At the GGA-PBE level, monoclinic Hg3 Se4 Tl2 (C2/c, monoclinic) shows a ΔHf of -0.3 eV per atom.
At the r²SCAN0 level, iron aluminate spinel shows a calculated band gap of 4.6 eV.
According to PBEsol, harmonic, on the crystal relaxed again in that, RbFeMo2O8 (P-3m1) (remark: without LO-TO splitting) has a highest phonon wavenumber at q = 0 (without LO–TO splitting) of 946 cm^-1.
At the revPBE+D3 level, Ag2PdO2 (Immm) shows a lattice parameter a of 2.981 Å, a unit-cell edge length b of 4.565 Å and a c of 9.888 Å. In the lab, it shows a = 3.008, b = 4.555, c = 9.898 Å (diffraction, on the paper's own axes).
At the HSE level, tetragonal Au1 La1 Sb2 (P4/nmm, tetragonal) shows a lattice parameter a of 4.420 Å and a c of 10.696 Å. Experimentally, Au1 La1 Sb2 (P4/nmm) has a = 4.434, c = 10.472 Å (tetragonal ZrCuSi2 type, powder XRD).
At the G₀W₀@r²SCAN, plus r²SCAN's shift by spin-orbit coupling level, triclinic Nb2 S11 Tl4 (P-1, triclinic) (on the r2SCAN+rVV10 structure) shows a calculated min. direct gap of 2.08 eV.
At the HSEsol level, triclinic Al1 H1 Li1 O5 P1 (P-1, triclinic) shows a volume of 9 A^3/atom. In the lab, it shows a volume of 8.90 Å³/atom (diffraction).
According to r²SCAN, hexagonal Lu5 Sn3 (P63/mcm, hexagonal) has a ΔHf of -0.7 eV per atom.